Relaxed structures from a DFT study of Na on Cd's site in CdTe (F-43m)

They can include metastable forms and reference structures, such as a clean host or a free molecule. Learned potentials proposed many of the starting structures, and made any amorphous part.

A periodic cell (Cd26NaTe27, charge -1), relaxed in r2SCAN+rVV10:
54
Lattice="9.7754 0 -9.7754 0 9.7754 -9.7754 9.7754 9.7754 0" pbc="T T T"
Cd 12.997 12.989 -19.522
Cd 16.255 16.293 -19.504
Te 11.39 11.374 -17.938
Te 14.634 14.614 -17.931
Te 17.81 17.834 -17.808
Cd 13.01 9.816 -16.317
Cd 9.805 12.989 -16.329
Cd 13.031 16.265 -16.294
Cd 19.504 16.29 -16.252
Cd 16.264 19.546 -16.262
Te 11.395 8.151 -14.666
Te 8.13 11.41 -14.658
Te 14.648 11.394 -14.679
Te 11.394 14.615 -14.691
Te 14.659 17.884 -14.667
Te 17.919 14.617 -14.643
Cd 3.29 9.77 -13.059
Cd 9.824 16.295 -13.065
Cd 13.02 6.548 -13.018
Cd 9.764 9.787 -13.031
Cd 16.291 9.826 -13.036
Cd 13.033 13.032 -13.04
Cd 19.517 12.996 -13
Cd 16.292 16.272 -13.035
Te 11.523 17.834 -11.512
Te 11.409 4.862 -11.414
Te 8.147 8.122 -11.404
Te 14.664 8.155 -11.399
Te 4.895 11.41 -11.417
Te 11.394 11.408 -11.394
Te 17.913 11.388 -11.412
Te 14.685 14.616 -11.408
Te 8.149 14.706 -11.4
Cd 9.777 6.483 -9.773
Cd 6.522 9.787 -9.784
Cd 13.041 9.793 -9.759
Cd 16.326 12.996 -9.809
Cd 9.781 13.086 -9.77
Cd 13.079 16.289 -9.82
Na 9.755 19.354 -9.797
Te 4.887 8.151 -8.154
Te 8.161 11.406 -8.153
Te 8.137 4.861 -8.142
Te 11.404 8.127 -8.149
Te 14.661 11.417 -8.13
Te 11.407 14.707 -8.144
Cd 3.256 3.305 -6.52
Cd 6.536 6.548 -6.529
Cd 9.797 9.79 -6.508
Cd 6.513 13.032 -6.518
Te 4.891 4.917 -4.884
Te 8.154 8.154 -4.885
Te 11.423 11.416 -4.888
Cd 6.53 3.3 -3.246

A periodic cell (Cd26NaTe27, charge +1), relaxed in r2SCAN+rVV10:
54
Lattice="9.7754 0 -9.7754 0 9.7754 -9.7754 9.7754 9.7754 0" pbc="T T T"
Te 10.731 11.512 -18.604
Te 14.524 14.486 -17.909
Te 17.705 17.671 -17.694
Cd 13.034 16.267 -16.291
Cd 16.253 19.535 -16.239
Te 11.415 14.488 -14.802
Te 11.285 8.161 -14.695
Te 8.113 11.46 -14.721
Te 14.658 17.866 -14.669
Te 14.689 11.411 -14.638
Te 17.905 14.527 -14.552
Cd 13.098 6.712 -13.073
Cd 9.716 9.886 -13.053
Cd 9.866 16.117 -13.091
Cd 13.085 19.534 -13.075
Cd 12.993 13.032 -12.991
Cd 16.292 16.285 -13.035
Cd 9.941 3.378 -12.934
Te 11.629 17.671 -11.625
Te 8.094 8.219 -11.457
Te 11.45 5.172 -11.433
Te 11.394 11.387 -11.39
Te 4.831 11.458 -11.442
Te 14.777 14.524 -11.422
Te 8.139 14.647 -11.408
Te 14.712 8.161 -11.263
Te 18.502 11.641 -10.818
Na 9.596 18.679 -9.955
Cd 12.88 3.315 -9.918
Cd 9.777 6.741 -9.774
Cd 6.499 9.887 -9.836
Cd 9.777 13.052 -9.774
Cd 13.082 16.14 -9.838
Cd 13.059 9.887 -9.706
Cd 6.459 16.119 -9.678
Cd 6.614 3.382 -9.601
Te 4.855 8.161 -8.27
Te 8.162 11.387 -8.156
Te 8.123 5.173 -8.096
Te 11.46 8.217 -8.09
Te 14.722 11.459 -8.1
Te 11.418 14.634 -8.136
Cd 9.641 3.31 -6.675
Cd 6.561 13.032 -6.557
Cd 3.295 3.302 -6.478
Cd 6.475 6.714 -6.456
Cd 9.844 9.886 -6.49
Cd 9.72 16.14 -6.469
Cd 3.51 9.466 -6.268
Te 4.893 4.992 -4.884
Te 8.286 8.161 -4.839
Te 11.447 11.46 -4.826
Cd 6.339 9.493 -3.435
Cd 6.493 3.303 -3.285

A periodic cell (Cd63NaTe64, charge -1), relaxed in r2SCAN+rVV10:
128
Lattice="-13.0339 0 13.0339 0 13.0339 13.0339 -13.0339 13.0339 0" pbc="T T T"
Cd -9.787 6.549 3.248
Cd -6.514 3.27 3.257
Te -4.888 4.9 4.892
Te -8.146 8.162 4.889
Te -11.407 11.416 4.88
Te -14.671 14.674 4.886
Cd -6.516 0.017 6.519
Cd -9.778 3.27 6.521
Cd -3.253 3.268 6.518
Cd -13.029 6.507 6.538
Cd -6.515 6.538 6.52
Cd -0.004 6.505 6.498
Cd -16.297 9.775 6.523
Cd -9.787 9.795 6.512
Cd -13.041 13.041 6.504
Cd -6.524 13.032 6.512
Cd -9.779 16.29 6.511
Te -8.143 4.901 8.148
Te -14.664 11.411 8.149
Te -17.92 14.676 8.149
Te -11.414 14.667 8.148
Te -11.399 8.153 8.152
Te -4.886 8.164 8.15
Te -8.152 11.409 8.153
Te -14.669 17.934 8.154
Cd -6.518 3.268 9.783
Cd -9.783 6.515 9.787
Cd -3.243 6.552 9.792
Cd -19.544 9.775 9.773
Cd -13.038 9.777 9.779
Cd -6.511 9.796 9.788
Cd -16.294 13.042 9.776
Cd -9.778 13.045 9.78
Cd -13.03 16.309 9.778
Cd -6.515 16.293 9.777
Te -11.402 4.874 11.402
Te -14.66 8.14 11.409
Te -8.149 8.156 11.402
Te -17.918 11.41 11.407
Te -11.406 11.409 11.411
Te -4.878 11.416 11.407
Te -21.181 14.674 11.4
Te -14.662 14.673 11.405
Te -8.147 14.667 11.414
Te -17.914 17.935 11.4
Te -11.411 17.944 11.413
Te -14.662 21.225 11.408
Cd -19.53 6.506 13.04
Cd -13.034 6.491 13.035
Cd -6.538 6.504 13.03
Cd -16.29 9.776 13.032
Cd -9.775 9.778 13.043
Cd -19.563 13.041 13.029
Cd -13.034 13.043 13.036
Cd -6.498 13.044 13.043
Cd -16.29 16.309 13.038
Cd -9.776 16.309 13.032
Cd -13.03 19.605 13.038
Na -13.041 25.917 13.029
Cd -22.835 16.265 13.068
Cd -16.323 22.808 13.081
Te -14.667 4.874 14.666
Te -11.408 8.14 14.662
Te -17.917 8.152 14.67
Te -21.186 11.416 14.663
Te -14.659 11.408 14.664
Te -8.145 11.415 14.665
Te -24.434 14.665 14.668
Te -17.919 14.668 14.657
Te -11.404 14.674 14.664
Te -4.882 14.678 14.674
Te -21.186 17.912 14.66
Te -14.656 17.944 14.657
Te -8.151 17.934 14.671
Te -17.958 21.152 14.673
Te -11.4 21.227 14.668
Te -14.762 24.365 14.765
Cd -16.281 6.514 16.286
Cd -19.555 9.794 16.283
Cd -13.026 9.777 16.296
Cd -6.523 9.775 16.297
Cd -16.288 13.045 16.291
Cd -9.774 13.043 16.297
Cd -22.828 13.079 16.275
Cd -26.034 16.265 16.268
Cd -19.558 16.291 16.29
Cd -13.036 16.309 16.292
Cd -22.812 19.538 16.29
Cd -16.299 19.555 16.297
Cd -13.08 22.806 16.325
Cd -16.319 26.054 16.321
Te -14.667 8.155 17.921
Te -17.915 11.41 17.918
Te -11.404 11.415 17.926
Te -21.177 14.662 17.925
Te -14.653 14.666 17.922
Te -8.147 14.677 17.922
Te -24.443 17.913 17.916
Te -17.925 17.913 17.921
Te -11.397 17.933 17.919
Te -21.184 21.171 17.919
Te -17.948 24.427 17.948
Te -14.675 21.151 17.957
Cd -9.771 9.776 19.548
Cd -16.28 9.797 19.56
Cd -13.026 13.045 19.573
Cd -16.292 16.293 19.554
Cd -19.552 19.547 19.55
Te -24.429 21.153 21.147
Te -14.661 11.416 21.192
Te -17.938 14.667 21.165
Te -11.393 14.678 21.188
Te -21.182 17.914 21.177
Te -14.661 17.915 21.183
Te -17.92 21.17 21.183
Te -21.153 24.428 21.157
Cd -16.288 13.086 22.815
Cd -13.07 16.27 22.833
Cd -16.291 19.539 22.812
Cd -22.805 19.555 22.804
Cd -26.02 22.809 22.785
Cd -22.779 26.054 22.785
Te -24.334 24.365 24.344
Te -14.678 14.67 24.426
Te -17.919 17.915 24.441
Te -21.144 21.15 24.428
Cd -16.27 16.27 26.033
Cd -22.774 22.806 26.025

A periodic cell (Cd26NaTe27, charge -1), relaxed in HSE06:
54
Lattice="9.7754 0 -9.7754 0 9.7754 -9.7754 9.7754 9.7754 0" pbc="T T T"
Cd 12.997 12.989 -19.522
Cd 16.255 16.293 -19.504
Te 11.39 11.374 -17.938
Te 14.634 14.614 -17.931
Te 17.81 17.834 -17.808
Cd 13.01 9.816 -16.317
Cd 9.805 12.989 -16.329
Cd 13.031 16.265 -16.294
Cd 19.504 16.29 -16.252
Cd 16.264 19.546 -16.262
Te 11.395 8.151 -14.666
Te 8.13 11.41 -14.658
Te 14.648 11.394 -14.679
Te 11.394 14.615 -14.691
Te 14.659 17.884 -14.667
Te 17.919 14.617 -14.643
Cd 3.29 9.77 -13.059
Cd 9.824 16.295 -13.065
Cd 13.02 6.548 -13.018
Cd 9.764 9.787 -13.031
Cd 16.291 9.826 -13.036
Cd 13.033 13.032 -13.04
Cd 19.517 12.996 -13
Cd 16.292 16.272 -13.035
Te 11.523 17.834 -11.512
Te 11.409 4.862 -11.414
Te 8.147 8.122 -11.404
Te 14.664 8.155 -11.399
Te 4.895 11.41 -11.417
Te 11.394 11.408 -11.394
Te 17.913 11.388 -11.412
Te 14.685 14.616 -11.408
Te 8.149 14.706 -11.4
Cd 9.777 6.483 -9.773
Cd 6.522 9.787 -9.784
Cd 13.041 9.793 -9.759
Cd 16.326 12.996 -9.809
Cd 9.781 13.086 -9.77
Cd 13.079 16.289 -9.82
Na 9.755 19.354 -9.797
Te 4.887 8.151 -8.154
Te 8.161 11.406 -8.153
Te 8.137 4.861 -8.142
Te 11.404 8.127 -8.149
Te 14.661 11.417 -8.13
Te 11.407 14.707 -8.144
Cd 3.256 3.305 -6.52
Cd 6.536 6.548 -6.529
Cd 9.797 9.79 -6.508
Cd 6.513 13.032 -6.518
Te 4.891 4.917 -4.884
Te 8.154 8.154 -4.885
Te 11.423 11.416 -4.888
Cd 6.53 3.3 -3.246

A periodic cell (Cd26NaTe27, net moment 1 μB), relaxed in HSE06:
54
Lattice="9.7754 0 -9.7754 0 9.7754 -9.7754 9.7754 9.7754 0" pbc="T T T"
Cd 12.994 13.001 -19.52
Te 11.387 11.376 -17.934
Te 14.641 14.622 -17.93
Te 17.792 17.819 -17.793
Cd 9.763 6.519 -16.255
Cd 13.013 9.821 -16.317
Cd 9.808 13.01 -16.331
Cd 16.287 13.035 -16.292
Te 11.408 8.149 -14.66
Te 14.656 11.39 -14.675
Te 11.408 14.627 -14.692
Te 14.671 17.89 -14.676
Te 8.146 11.421 -14.649
Te 17.922 14.624 -14.649
Cd 6.53 6.509 -13.034
Cd 13.025 6.534 -13.022
Cd 9.772 9.784 -13.031
Cd 16.301 9.825 -13.029
Cd 13.038 13.032 -13.044
Cd 19.52 13.01 -13
Te 11.535 17.805 -11.53
Te 11.407 4.865 -11.41
Te 8.149 8.132 -11.402
Te 14.66 8.151 -11.409
Te 4.892 11.406 -11.409
Te 11.399 11.407 -11.399
Te 17.91 11.392 -11.41
Te 14.684 14.627 -11.417
Te 8.15 14.686 -11.402
Cd 3.305 6.509 -9.796
Cd 9.778 6.496 -9.775
Cd 16.257 6.518 -9.763
Cd 6.515 9.783 -9.778
Cd 13.036 9.785 -9.769
Cd 16.325 13.02 -9.807
Cd 9.777 13.065 -9.77
Na 9.766 19.369 -9.801
Te 11.4 8.134 -8.151
Te 8.154 11.4 -8.151
Te 8.139 4.87 -8.141
Te 4.888 8.144 -8.144
Te 14.65 11.423 -8.146
Te 11.406 14.686 -8.146
Cd 6.497 0.061 -6.496
Cd 3.251 3.295 -6.511
Cd 6.528 6.536 -6.52
Cd 13.033 6.506 -6.531
Cd 9.786 9.785 -6.508
Te 4.889 4.9 -4.884
Te 8.146 8.146 -4.885
Te 11.413 11.406 -4.886
Cd 3.29 0.016 -3.283
Cd 9.802 6.511 -3.299
Cd 6.519 3.293 -3.245

A periodic cell (Cd26NaTe27, charge +1), relaxed in HSE06:
54
Lattice="9.7754 0 -9.7754 0 9.7754 -9.7754 9.7754 9.7754 0" pbc="T T T"
Te 10.712 11.525 -18.622
Te 14.525 14.487 -17.91
Te 17.702 17.667 -17.69
Cd 13.034 16.266 -16.292
Cd 16.254 19.533 -16.24
Te 11.415 14.489 -14.8
Te 11.295 8.162 -14.685
Te 8.11 11.459 -14.715
Te 14.657 17.864 -14.669
Te 14.692 11.402 -14.634
Te 17.908 14.534 -14.559
Cd 13.091 6.702 -13.062
Cd 9.719 9.884 -13.051
Cd 9.872 16.118 -13.096
Cd 13.084 19.533 -13.074
Cd 12.997 13.029 -12.995
Cd 16.292 16.285 -13.034
Cd 9.944 3.38 -12.944
Te 11.633 17.666 -11.626
Te 8.096 8.219 -11.455
Te 11.442 5.157 -11.423
Te 11.395 11.392 -11.389
Te 4.836 11.458 -11.444
Te 14.769 14.531 -11.419
Te 8.142 14.653 -11.406
Te 14.709 8.162 -11.265
Te 18.517 11.67 -10.802
Na 9.561 18.663 -9.99
Cd 12.883 3.309 -9.92
Cd 9.777 6.737 -9.774
Cd 6.501 9.886 -9.833
Cd 9.777 13.053 -9.773
Cd 13.085 16.146 -9.833
Cd 13.059 9.885 -9.708
Cd 6.454 16.119 -9.674
Cd 6.604 3.384 -9.599
Te 4.865 8.163 -8.26
Te 8.162 11.392 -8.156
Te 8.132 5.156 -8.105
Te 11.457 8.217 -8.093
Te 14.719 11.459 -8.097
Te 11.417 14.639 -8.136
Cd 9.638 3.304 -6.671
Cd 6.557 13.029 -6.553
Cd 3.295 3.311 -6.478
Cd 6.486 6.703 -6.463
Cd 9.842 9.884 -6.492
Cd 9.723 16.147 -6.466
Cd 3.517 9.46 -6.26
Te 4.893 5 -4.883
Te 8.282 8.162 -4.843
Te 11.451 11.46 -4.831
Cd 6.339 9.487 -3.435
Cd 6.494 3.313 -3.283

A periodic cell (Cd26NaTe27, charge -1), relaxed in DD-RSH-CAM:
54
Lattice="9.7754 0 -9.7754 0 9.7754 -9.7754 9.7754 9.7754 0" pbc="T T T"
Cd 12.992 12.985 -19.524
Cd 16.265 16.298 -19.509
Te 11.373 11.366 -17.953
Te 14.636 14.619 -17.935
Te 17.83 17.849 -17.831
Cd 13.001 9.816 -16.325
Cd 9.802 12.985 -16.333
Cd 16.287 13.032 -16.294
Cd 13.031 16.269 -16.294
Cd 19.509 16.296 -16.264
Cd 16.276 19.544 -16.274
Te 11.399 8.147 -14.665
Te 8.13 11.412 -14.658
Te 14.652 11.383 -14.675
Te 11.39 14.62 -14.69
Te 14.659 17.891 -14.667
Te 17.924 14.619 -14.644
Cd 9.819 16.299 -13.056
Cd 13.024 6.543 -13.02
Cd 3.28 9.768 -13.048
Cd 9.765 9.786 -13.037
Cd 16.303 9.821 -13.023
Cd 13.032 13.032 -13.041
Cd 19.522 12.994 -12.997
Cd 16.292 16.275 -13.035
Te 11.499 17.848 -11.492
Te 11.412 4.866 -11.414
Te 8.149 8.128 -11.402
Te 14.665 8.151 -11.401
Te 4.895 11.413 -11.419
Te 11.393 11.404 -11.393
Te 17.925 11.378 -11.401
Te 14.683 14.618 -11.403
Te 8.147 14.7 -11.402
Cd 9.778 6.487 -9.773
Cd 6.516 9.787 -9.784
Cd 13.043 9.789 -9.761
Cd 16.329 12.994 -9.804
Cd 9.78 13.083 -9.771
Cd 13.066 16.295 -9.815
Na 9.755 19.363 -9.796
Te 8.161 11.403 -8.155
Te 8.137 4.866 -8.139
Te 4.889 8.146 -8.149
Te 11.402 8.131 -8.15
Te 14.66 11.416 -8.129
Te 11.408 14.701 -8.143
Cd 3.256 3.3 -6.519
Cd 6.534 6.542 -6.524
Cd 9.793 9.788 -6.506
Te 4.892 4.912 -4.883
Te 8.152 8.151 -4.884
Te 11.423 11.415 -4.888
Cd 6.529 3.297 -3.247

A periodic cell (Cd26NaTe27, net moment 1 μB), relaxed in DD-RSH-CAM:
54
Lattice="9.7754 0 -9.7754 0 9.7754 -9.7754 9.7754 9.7754 0" pbc="T T T"
Cd 12.989 12.996 -19.52
Te 11.373 11.361 -17.948
Te 14.64 14.621 -17.933
Te 17.791 17.82 -17.791
Cd 9.768 6.519 -16.253
Cd 13.01 9.823 -16.321
Cd 9.81 13.007 -16.336
Cd 16.287 13.035 -16.293
Te 11.41 8.153 -14.659
Te 14.656 11.39 -14.676
Te 11.409 14.627 -14.693
Te 14.672 17.892 -14.678
Te 8.149 11.425 -14.646
Te 17.924 14.623 -14.648
Cd 6.532 6.509 -13.034
Cd 13.025 6.533 -13.021
Cd 9.772 9.783 -13.03
Cd 16.304 9.827 -13.026
Cd 13.038 13.031 -13.045
Cd 19.519 13.005 -12.996
Te 11.53 17.812 -11.524
Te 11.408 4.865 -11.41
Te 8.149 8.133 -11.401
Te 14.66 8.154 -11.411
Te 4.893 11.407 -11.408
Te 11.399 11.409 -11.399
Te 17.923 11.377 -11.396
Te 14.685 14.628 -11.418
Te 8.152 14.689 -11.402
Cd 3.306 6.51 -9.795
Cd 9.778 6.495 -9.775
Cd 16.256 6.518 -9.768
Cd 6.516 9.783 -9.778
Cd 13.034 9.784 -9.77
Cd 16.329 13.017 -9.809
Cd 9.777 13.064 -9.769
Na 9.759 19.355 -9.796
Te 11.4 8.135 -8.151
Te 8.154 11.401 -8.151
Te 8.139 4.871 -8.14
Te 4.889 8.146 -8.143
Te 14.647 11.428 -8.149
Te 11.406 14.689 -8.147
Cd 6.498 0.072 -6.496
Cd 3.25 3.296 -6.511
Cd 6.528 6.536 -6.52
Cd 13.033 6.506 -6.533
Cd 9.785 9.784 -6.508
Te 4.889 4.902 -4.884
Te 8.146 8.149 -4.885
Te 11.412 11.408 -4.887
Cd 3.29 0.02 -3.282
Cd 9.801 6.512 -3.3
Cd 6.519 3.295 -3.244

A periodic cell (Cd26NaTe27, charge +1), relaxed in DD-RSH-CAM:
54
Lattice="9.7754 0 -9.7754 0 9.7754 -9.7754 9.7754 9.7754 0" pbc="T T T"
Te 10.708 11.495 -18.626
Te 14.52 14.482 -17.909
Te 17.708 17.672 -17.696
Cd 13.034 16.266 -16.292
Cd 16.256 19.534 -16.242
Te 11.416 14.483 -14.805
Te 11.292 8.168 -14.69
Te 8.11 11.462 -14.715
Te 14.657 17.865 -14.669
Te 14.694 11.402 -14.633
Te 17.907 14.53 -14.555
Cd 13.092 6.709 -13.062
Cd 9.718 9.884 -13.052
Cd 9.874 16.116 -13.1
Cd 13.082 19.533 -13.072
Cd 12.998 13.028 -12.996
Cd 16.292 16.285 -13.035
Cd 9.943 3.374 -12.939
Te 11.627 17.672 -11.621
Te 8.095 8.22 -11.456
Te 11.442 5.159 -11.421
Te 11.395 11.392 -11.389
Te 4.836 11.461 -11.444
Te 14.773 14.527 -11.421
Te 8.142 14.657 -11.406
Te 14.715 8.168 -11.263
Te 18.517 11.644 -10.801
Na 9.558 18.651 -9.993
Cd 12.876 3.301 -9.918
Cd 9.777 6.74 -9.774
Cd 6.5 9.885 -9.834
Cd 9.777 13.053 -9.774
Cd 13.087 16.145 -9.834
Cd 13.059 9.884 -9.708
Cd 6.451 16.117 -9.671
Cd 6.609 3.379 -9.6
Te 4.86 8.168 -8.263
Te 8.162 11.392 -8.156
Te 8.134 5.159 -8.105
Te 11.459 8.218 -8.092
Te 14.719 11.461 -8.097
Te 11.417 14.641 -8.136
Cd 9.64 3.296 -6.679
Cd 6.556 13.028 -6.552
Cd 3.296 3.312 -6.478
Cd 6.487 6.709 -6.462
Cd 9.842 9.883 -6.491
Cd 9.722 16.145 -6.465
Cd 3.498 9.483 -6.279
Te 4.893 5.004 -4.883
Te 8.285 8.167 -4.837
Te 11.451 11.461 -4.831
Cd 6.363 9.512 -3.412
Cd 6.494 3.315 -3.283
